Computed values

CsBaP (P4/nmm)
functional: r2SCAN
remark: doubtful
hole mass (harmonic mean over directions): 1.140 m_e

ordered CsMg<sub>0.5</sub>Cd<sub>0.5</sub>AgS<sub>2</sub> (C222)
functional: WC
remark: doubtful
hole mass (harmonic mean over directions): 1.003 m_e

GaBN<sub>2</sub> (P-6m2), at 1 GPa
functional: HSE06+D3
remark: doubtful
hole mass (harmonic mean over directions): 0.527 m_e

C<sub>12</sub>H<sub>18</sub>Cd<sub>2</sub>Cl<sub>4</sub>N<sub>6</sub>Se<sub>2</sub> (P-1)
functional: PBEsol+D3
remark: doubtful
hole mass (harmonic mean over directions): 3.061 m_e

zinc gallium selenide (Fd-3m)
functional: PBEsol
hole mass (harmonic mean over directions): 0.538 m_e

C8H6I4 (P-1)
functional: EV93
hole mass (harmonic mean over directions): 1.307 m_e

AlSiO<sub>3</sub> (P-31m), -1% uniaxial strain parallel to [1-100]
functional: r2SCAN
hole mass (harmonic mean over directions): 0.852 m_e
energy relative to the unstrained cell: 1.151 meV/atom
uniaxial stress, positive in tension: -3.448 GPa

beta-tin monoselenide (Cmcm), +2% strain along the [001] axis, no transverse cell relaxation
functional: LDA
remark: doubtful: the gap is so narrow that the bands may be inverted
hole mass (harmonic mean over directions): 0.077 m_e
lab value: unstrained SnSe (Pnma): hole mass = 0.35 m_e (photoemission)